How well do first-principles methods describe wurtz-kesterite Ag2ZnSiS4?

Density: experiment: 4.366 g/cm³ (monoclinic, calculated from X-ray cell) | calculated: r2SCANh 4.35 g/cm³; DFT-PBE 4.25 g/cm³; DFT-PBEsol 4.497 g/cm³; DFT-HSE06 4.29 g/cm³; DFT-r2SCAN 4.36 g/cm³; r2SCAN+rVV10 4.42 g/cm³; HSEsol 4.47 g/cm³
Band gap: experiment: 3.28 eV (optical gap, at an unstated temperature, by diffuse reflectance spectroscopy) | calculated: AK13 3.17 eV; DFT-PBE 1.63 eV; r2SCAN+rVV10 2.24 eV; PBEsol+D3 1.84 eV; GW (G0W0 from r2SCAN) 3.10 eV; DFT (LDA) 1.52 eV; v2-sregTM 1.95 eV; r2SCAN+D3(BJ) 2.31 eV; DD-r2SCANH+SOC 3.41 eV; DFT-HSE06 2.96 eV; mBJ 2.95 eV; G0W0 with spin-orbit coupling 3.09 eV; DFT-PBEsol 1.68 eV; HSE06@PBE 2.93 eV